Calculated properties

When LiAuF4 [P21/c] is calculated with r2SCAN+rVV10, the volume is 12 Å³ per atom. In the lab, LiAuF4 (C2/c) shows a volume of 12.22 Å³/atom (diffraction).
We ran r2SCAN+rVV10 on Rb2KAs [Fm-3m] and found that its volume is 36 Å³ per atom.
When Ba(N3)Cl [P2_1/m] is calculated with r2SCAN+rVV10, the volume is 19 Å³ per atom.
When BaSrSbO4 [P1] is calculated with r2SCAN+rVV10, the volume is 17 Å³ per atom.
We ran r2SCAN on Li2HPO4 [Pmn21] and found that its volume is 10 Å³ per atom.
We ran r2SCAN on Y3Ru [Pnma] and found that its volume is 27 Å³ per atom.
When LuYPd2 [Fm-3m] is calculated with r2SCAN, the volume is 21 Å³ per atom.
We ran r2SCAN+rVV10 on BaMn2Sb2 [I4/mmm] and found that its volume is 28 Å³ per atom.
We ran r2SCAN on LuIr2BeSi [I4mm] and found that its volume is 15 Å³ per atom.
When lead molybdenum sulfide Chevrel phase is calculated with r2SCAN, the volume is 19 Å³ per atom. In experiments on it, the volume is 18.63 Å³/atom (diffraction).
When MgPdAs [F-43m] is calculated with r2SCAN, the volume is 18 Å³ per atom.
We ran r2SCAN on LaBeN2 [Immm] and found that its volume is 13 Å³ per atom.
We ran r2SCAN+rVV10 on Ba2MgCd2As4 [C2/m] and found that its volume is 27 Å³ per atom.
We ran r2SCAN on sodium orthogermanate [I-4] and found that its volume is 18 Å³ per atom.
We ran r2SCAN on KYSiS4 [P21] and found that its volume is 25 Å³ per atom.
We ran PBEsol on BaHg2Pb2 [I4/mmm] and found that its volume is 31 Å³ per atom.
When TaMoN [P4/nmm] is calculated with optB86b-vdW, the volume is 12 Å³ per atom. In experiments on TaMoN (P4/nmm), the volume is 12.34 Å³/atom (diffraction).
When Tl2AgCuS2 [Pccm] is calculated with r2SCAN, the volume is 23 Å³ per atom.
We ran r2SCAN on LaTh2Ni2 [Cmmm] (without spin polarization) and found that its volume is 25 Å³ per atom.
When LiBePdBr5 [Pm] is calculated with r2SCAN+rVV10, the volume is 28 Å³ per atom.
We ran PBE on ScZr3Cd4 [Im-3m] and found that its volume is 22 Å³ per atom.
We ran HSE06+D3 on CsLuMgS3 [Cmcm] and found that its volume is 26 Å³ per atom.
We ran r2SCAN on B2 RhAl [Pm-3m] and found that its volume is 13 Å³ per atom.
When Y2Th3MoO12 [P4/nbm] is calculated with r2SCAN, the volume is 14 Å³ per atom.
When Sc2Zr2MoTc7 [R3m] is calculated with r2SCAN, the volume is 17 Å³ per atom.
We ran r2SCAN on NaHS [R3m] and found that its volume is 17 Å³ per atom.
When CsTl(NO3)2 [R3m] is calculated with r2SCAN, the volume is 19 Å³ per atom.
We ran PBE on Pd6SiTe2 [P-62m] and found that its volume is 18 Å³ per atom.
When RhSeBr [P6_3mc] is calculated with optB86b-vdW, the volume is 22 Å³ per atom.
We ran HSE06+D3 on rubidium silver bismuth chloride [Fm-3m] and found that its volume is 30 Å³ per atom.
When BaZnGe3 [I-4m2] is calculated with PBEsol, the volume is 23 Å³ per atom.
We ran r2SCAN on orthorhombic NiGe [Pnma] and found that its volume is 13 Å³ per atom. As measured, it has a volume of 13.40 Å³/atom (diffraction).